r²SCAN+D4 predicts that a 2D sheet of In3Sb3Se2STe6 (remark: doubtful) has a valence band maximum below the vacuum level of 5.70 eV.
GGA-PBE gives the In2CO(11-20) surface [P3m1] (7.4 Å slab) a valence band maximum below the vacuum level of 4.90 eV.
revPBE+D3(BJ) gives a 2D sheet of orthorhombic lead monoxide (1-layer) a valence band maximum below the vacuum level of 4.57 eV.
rev-vdW-DF2 gives a 2D sheet of alpha-germanium monoselenide (2-layer stack) a valence band maximum below the vacuum level of 4.71 eV. In the lab, GeSe (orthorhombic (GeS-type, Pnma)) shows an ionisation energy of 5.47 eV (photoemission).
GGA-PBEsol gives the corundum-type gallium(III) oxide(0001) surface (9.0 Å slab) a valence band maximum below the vacuum level of 6.94 eV.
GGA-PBEsol gives the GaNO4(100) surface [I-4] (9.1 Å slab) a valence band maximum below the vacuum level of 7.69 eV.
GGA-PBEsol predicts that a slab cut parallel to the (010) plane of calcium fluoride (CaF2) (thickness ≈ 7 Å, H substituted for the outermost F) has a valence band maximum below the vacuum level of 5.71 eV.
r²SCAN gives a neutral W vacancy defect (VW) in a sheet of WSSe (36-atom supercell) (remark: doubtful) a valence band maximum below the vacuum level of 5.16 eV.
r²SCAN predicts that the rutile germania(110) surface [P4_2/mnm] (12.5 Å slab) has a valence band maximum below the vacuum level of 8.27 eV.
GGA-PBEsol predicts that a neutral Bi-on-In antisite in a sheet of BiInBr6 (under +2.4% of biaxial strain in its plane, 32-atom cell) has a valence band maximum below the vacuum level of 7.17 eV.
PBEsol+D3(BJ) predicts that the (110) surface of LaSO [Cmce] (10.7 Å film) has a valence band maximum below the vacuum level of 3.70 eV.
LDA predicts that a 2D sheet of Bi3SbTe6 [Pm] (2-layer stack) (remark: doubtful) has a valence band maximum below the vacuum level of 4.41 eV.
LDA gives a 2D sheet of bismuth telluride chloride (BiTeCl) [P6_3mc] (3-layer stack) (remark: doubtful) a valence band maximum below the vacuum level of 7.04 eV.
HSE06 predicts that the CuPt-ordered In0.5Al0.5P(11-20) surface [R3m] (4.0 Å slab) has a valence band maximum below the vacuum level of 6.21 eV.
r²SCAN+rVV10 gives a 2D sheet of alpha-tin(II) sulfide (2-layer stack) a valence band maximum below the vacuum level of 4.56 eV. In experiments on SnS (Pnma), the ionisation energy is 4.71 eV (single crystal, 300 K, XPS).
PBE+D3(BJ) gives a sheet of HfSSe [R3m] (2 layers) (remark: doubtful) a valence band maximum below the vacuum level of 6.43 eV.
HSE06@PBE predicts that the (010) surface of silicon dioxide (SiO2) [Pna2_1] (14.1 Å slab) has a valence band maximum below the vacuum level of 9.40 eV. In experiments on SiO2 (amorphous), the ionisation energy is 9.4 eV.
PBE+D3(BJ) predicts that a 2D sheet of Pt3Se5S [R3] (1-layer) (remark: doubtful) has a valence band maximum below the vacuum level of 5.86 eV.
GGA-PBEsol predicts that the wurtzite gallium(III) arsenide(10-10) surface [P6_3mc] (14.0 Å slab) has a valence band maximum below the vacuum level of 4.93 eV. Experiment gives GaAs (F-43m) an ionisation energy of 5.47 eV (vacuum-cleaved surface).
revPBE+D3(BJ) gives a 2D sheet of ordered Sn0.5Ge0.5S0.5Se1.5 [Cm] (4-layer stack) (remark: doubtful) a valence band maximum below the vacuum level of 5.91 eV.
r²SCAN gives a 2D sheet of germanium(II) oxide (GeO) a valence band maximum below the vacuum level of 6.07 eV.
r²SCAN+D4 predicts that the ordered Mg0.4Zn0.6Te(010) surface [R3m] (6.6 Å slab) has a valence band maximum below the vacuum level of 5.72 eV.
GGA-PBE gives the ordered Ga0.5Al0.5N(11-20) surface [P3m1] (9.4 Å slab) a valence band maximum below the vacuum level of 5.82 eV.
LDA predicts that a 2D sheet of Sb2Se2Te [R-3m] (1-layer) has a valence band maximum below the vacuum level of 5.69 eV.